[PBE0@PBE] YTaO4 (P-4m2), P = 4 GPa: theoretical lowest direct band-gap energy E_dir = 5.417 eV; vs measured: YTaO4 (C2/c) at ambient pressure: band gap 5.0 eV (transmittance)
[DFT-PBE] CsCaBr3 (P63/mmc): theoretical lowest direct band-gap energy E_dir = 4.198 eV
[DFT-PBEsol] GaAl2N3 (P3m1), under biaxial strain of +1% in the (0001) plane: theoretical lowest direct band-gap energy E_dir = 2.873 eV; vs measured: GaAl2N3 (alloy, P63mc): band gap 4.87 eV (film, optical transmittance and reflectance)
[DFT (LDA)] CdZn3O4 (Pm): theoretical lowest direct band-gap energy E_dir = 0.225 eV; vs measured: CdZn3O4 (alloy, P63mc): band gap 2.46 eV (film, near-band-edge luminescence)
[HSE06@PBE] BiOCl (Pnma): theoretical lowest direct band-gap energy E_dir = 4.383 eV; vs measured: BiOCl (P4/nmm): smallest direct gap 3.5 eV (298 K, optical absorption)
[HSE06@PBE] GeSn3Si2N8 (C2): theoretical lowest direct band-gap energy E_dir = 2.501 eV
[HSE06@PBE] Al7PAs6 (Imm2), under biaxial strain of +1% in the (001) plane: theoretical lowest direct band-gap energy E_dir = 2.135 eV
[DFT-PBE] GaN, uniaxial strain ε = +1% along [11-20]: theoretical lowest direct band-gap energy E_dir = 1.656 eV; vs measured: unstrained GaN (wurtzite, P63mc): band gap 3.4 eV (at Γ)